Calculated properties

With HSE12, we obtain for alpha-KTe (under 0.5 GPa) (remark: doubtful: differences from other cells or methods may come from unequal k-meshes, smearings or other settings) a calculated electronic band gap of 1.12 eV.
Calculations on Sn$_{2}$HfS$_{5}$Se [Cm, #8] (under 1.5 GPa) with TASK yield a reciprocal of the direction-averaged inverse hole effective mass of 0.655 m_e.
Calculations on Sn₃SSeTe [C2, #5] (C2 chemical order, 71% hetero-pairs) with optB88-vdW yield a volume of 30.5 Å³/atom.
With rev-vdW-DF2, we obtain for ReVMo$_{2}$Te$_{8}$ [Imm2, #44] a conduction-band effective mass of 0.86 m_e.
Calculations on an ultrathin sheet of Pt$_{2}$SSe$_{3}$ (in the Ge$_{2}$SSe$_{3}$ lattice) with r2SCAN yield an average nearest-neighbour interatomic distance of 2.435 Å, a height difference Δz between the highest and lowest atoms of 2.825 Å and an average distance from the Pt site to its 6 nearest neighbors of 2.463 Å.
With r2SCAN, we obtain for CuPbAsS$_{4}$ [C2, #5] a ρ$_{calc}$ of 4.712 g/cm³, an average nearest-neighbour interatomic distance of 2.315 Å, a cell length a of 9.086 Å, a unit-cell edge length b of 23.34 Å, a c of 6.411 Å and an angle β between the conventional lattice vectors a and c of 132.5 °.
Calculations on PbLaN [P4/nmm] with SevenNet-0 (machine-learned potential) yield a modulus of rigidity (Hill average) of 8.01 GPa, a VRH-averaged elastic modulus E of 21.44 GPa, a C$_{11}$ of 36.37 GPa, a C$_{12}$ of 24.86 GPa, a C$_{13}$ of 13.51 GPa and a C$_{33}$ of 28.53 GPa.
With HSE06, we obtain for C4H7I2NTe2 [Cc] (+3.6% uniaxial strain along [001], other dimensions held) a calculated direct gap E$_{g}$,dir of 2.822 eV, a reciprocal of the direction-averaged inverse hole effective mass of 3.337 m_e, an energy relative to the unstrained structure of 0.449 meV/atom and a uniaxial stress (+ tensile, − compressive) of 0.181 GPa.
Calculations on H$_{6}$InGaN$_{2}$F$_{6}$ [Cm, #8] with PET-OMat-S+D3(BJ) (machine-learned potential) yield a volume of 10.1 Å³/atom.
Calculations on Pb$_{7}$Se$_{6}$Te [R3m, #160] with MACE-MPA-0 (machine-learned potential) (remark: without LO-TO splitting) yield a highest phonon wavenumber at q = 0 (without LO–TO splitting) of 153 cm-1.
Calculations on ZnTi$_{2}$N [P6$_{3}$/mmc, #194] with PBEsol yield a bulk elastic modulus of 151 GPa.
With r2SCAN, we obtain for Zn$_{3}$Pt$_{4}$Mg [I4/mmm, #139] (biaxial ε$_{∥}$ = +2.4%, (100) plane) a volume of 14.8 Å³/atom.
Calculations on Pt$_{2}$Ag$_{5}$ [I4/mmm, #139] (in the Ag$_{5}$Cu$_{2}$ lattice) with MACE-MPA-0 (machine-learned potential) yield a C$_{44}$ of 83.22 GPa, a VRH Poisson's ratio of 0.385, a polycrystalline P-wave velocity of 3.881 km/s, a transverse sound velocity v$_{t}$ of the polycrystalline aggregate of 1.679 km/s and a θ$_{D}$ from the mean sound velocity of 222.6 K.
With PET-OMat-S+D3(BJ) (machine-learned potential), we obtain for an ultrathin sheet of SnGeBi$_{4}$Se$_{8}$ (in-plane ε$_{xx}$ = ε$_{yy}$ = +4%) an energy relative to the unstrained structure of 14.75 meV/atom and an avg. in-plane σ$_{2D}$ (tension > 0) of 2.768 N/m.
With PBEsol, we obtain for Cs$_{6}$H$_{2}$ClF$_{3}$ [Cm, #8] a calculated electronic band gap of 3.07 eV.
With r2SCAN, we obtain for Ag$_{2}$Mn [C2/m, #12] a net spin moment of 0.00 μ_B/atom.
With HSE06, we obtain for RbVCl6 [C2/m] a ΔH$_{f}$ of -1.29 eV/atom.
With LDA, we obtain for V$_{2}$CaO$_{6}$ [C2/m, #12] (-0.5% [010] uniaxial strain) (remark: doubtful) a conduction-band effective mass of 4.83 m_e.
Calculations on delafossite InCuO$_{2}$ (sheared by +3% between the [1$\bar{1}$00] and [11$\bar{2}$0] axes) with r2SCAN+D3(BJ)+SOC (remark: doubtful) yield a reciprocal of the direction-averaged inverse hole effective mass of 2.627 m_e.
Calculations on In$_{3}$ScS$_{6}$ [R32, #155] (R32 configuration, 38% heteroatomic pairs) with HSE12s (remark: doubtful: it includes the strain energy of another functional's geometry) yield an E − E(R3 ordering) of 0.215 meV/atom.
Calculations on Co2Ag3Cu2 [C2/m] with TM yield a density of electronic states g(E) within roughly 0.2 eV on either side of the Fermi level of 0.630 states/eV per atom, a spin polarisation near the Fermi level of -54.17 % and a maximum local spin moment of 1.803 μB.
Calculations on MgNa$_{2}$Br$_{2}$Cl$_{2}$ [I4/mmm, #139] with HSE06 yield a ΔH$_{f}$ of -1.77 eV/atom.
Calculations on Ni5Ge [Cmmm] with r2SCAN (remark: doubtful: it includes the strain energy of another functional's geometry) yield a ΔH$_{f}$ of -0.14 eV/atom.
Calculations on Al$_{3}$RuCo$_{4}$ [P4mm, #99] with MS1 yield a density of electronic states g(E) within roughly 0.2 eV on either side of the Fermi level of 0.559 states/eV per atom, a spin polarisation near the Fermi level of -22.92 % and a maximum local spin moment of 1.977 μB.
With PBEsol, we obtain for AmO$_{2}$ [Fm$\bar{3}$m, #225] a volume of 12.5 Å³/atom. As measured, it has a volume of 12.95 Å³/atom (diffraction).
Calculations on CdGaCuPt [F$\bar{4}$3m, #216] with r2SCAN yield a density of electronic states g(E) within roughly 0.2 eV on either side of the Fermi level of 0.281 states/eV per atom and a mean magnitude of the group velocity on the Fermi surface of 11.64 10⁵ m/s.
Calculations on VNbAl$_{2}$O$_{8}$ [Pmma, #51] ((001) in-plane biaxial strain of +2.4%, no out-of-plane cell relaxation) with HSE06 yield a calculated direct gap E$_{g}$,dir of 4.516 eV, an energy relative to the unstrained structure of 15.96 meV/atom and a mean in-plane stress σ$_{∥}$ (positive = tensile) of 9.143 GPa.
Calculations on KCoBa$_{2}$N [P4/mmm, #123] with PET-OMat-S (machine-learned potential) yield a ΔH$_{f}$ of 0.14 eV/atom.
With PET-OMAD-S+D3(BJ) (machine-learned potential), we obtain for C7H10O5 [P21] (at 1.5 GPa) a frequency of the lowest Γ-point optical mode (negative values denote imaginary frequencies) of 50.52 cm-1.
Calculations on VNbN$_{2}$ [Pmm2, #25] (+1.5% [010] uniaxial strain) with r2SCAN yield a longest N bond length in the first coordination shell of 2.187 Å and an avg. transverse strain ε$_{T}$ of -0.284 %.
With r2SCAN+D3(BJ), we obtain for H$_{5}$PCl$_{2}$ [Imm2, #44] (remark: without LO-TO splitting) a highest phonon wavenumber at q = 0 (without LO–TO splitting) of 2398 cm-1.
Calculations on L12 Pt3Sn [Pm-3m] (+1% uniaxial strain along [111]) with PBEsol yield a density of electronic states g(E) within roughly 0.2 eV on either side of the Fermi level of 0.308 states/eV per atom, a mean magnitude of the group velocity on the Fermi surface of 3.052 10⁵ m/s, an energy relative to the unstrained structure of 0.984 meV/atom and a uniaxial stress (+ tensile, − compressive) of 2.020 GPa.